Cd3Zn5Br16 in C2, (110) face | r2SCAN+rVV10 | surface energy per unit area 0.24 J/m²
AlCr2V3O12 in C2/m | HSE06, on the structure from r2SCAN+U, of the electrons alone, at long wavelengths | optical index n 2.271 | n_max − n_min 0.172
YAl3N4 in P63mc | r²SCAN | bulk modulus K 173 GPa
WSi2 in Fddd | r2SCAN's bands fitted to HSE06's (with spin-orbit coupling) | E_g used (HSE06+SOC, < 0 for band overlap) -0.29 eV
SbAs in Pnma | HSE06 | computed min. direct gap 0.46 eV
AlNbO3 in P-1, (1-11) face | r²SCAN | surface energy per unit area 1.14 J/m²
Zn4B6O13 in I-43m, (321) face | PBEsol (remark: may be polar) | surface energy per unit area 1.42 J/m²
BaTi2O5 in C2 | r²SCAN (remark: without LO-TO splitting) | highest phonon wavenumber at q = 0 (without LO–TO splitting) 885 cm^-1 [measured: highest zone-centre phonon 881.5 cm⁻¹ (confocal Raman)]